First-principles data

Task: estimate the r²SCAN+rVV10 result for RbBaSbCl$_6$ [No. 149].
Answer: volume per atom 35.6 Å3/atom

Q: What does r²SCAN give for CdIn$_5$ [No. 123]?
A: The volume per atom is 25.5 Å3/atom.

Q: What does r²SCAN give for CsRbSi$_2$H$_4$ [No. 1]?
A: The volume per atom is 25.5 Å3/atom.

Experiment gives unstrained Ba3SrNb2O9 (P63/mmc) a volume of 16.33 Å³/atom (diffraction).
Task: estimate the r²SCAN result for Ba$_3$SrNb$_2$O$_9$ [No. 164] (+1.2% biaxial strain in the (0001) plane).
Answer: volume per atom 15.8 Å3/atom

Experiment gives In2Te5 (C2/c) a volume of 35.19 Å³/atom (diffraction).
Q: What does HSE06+D3(BJ) give for diindium pentatelluride [No. 12]?
A: The volume per atom is 31.8 Å3/atom.

Task: estimate the PET-OMAD-S (machine-learned potential) result for Au$_2$SnBi$_2$ [No. 11].
Answer: volume per atom 25.7 Å3/atom

Q: What does SOGGA11 give for Fe2CoSi [I-4m2]?
A: The volume per atom is 11.5 Å3/atom.

Q: What does HSE give for ZrAuGa2 [P4/mmm]?
A: The volume per atom is 17.5 Å3/atom.

Q: What does r²SCAN give for dititanium carbide [No. 136]?
A: The volume per atom is 13.1 Å3/atom.

Task: estimate the GGA-PBEsol result for KVI₃ [No. 194] (remark: not the ground state).
Answer: volume per atom 35.9 Å3/atom

In the lab, Zn2GeO4 (R-3) shows a volume of 13.41 Å³/atom (diffraction).
Q: What does GGA-PBEsol give for Zn2GeO4 [Cmmm]?
A: The volume per atom is 10.4 Å3/atom.

Task: estimate the r²SCAN result for Ti$_2$WC$_2$ [No. 160].
Answer: volume per atom 11.6 Å3/atom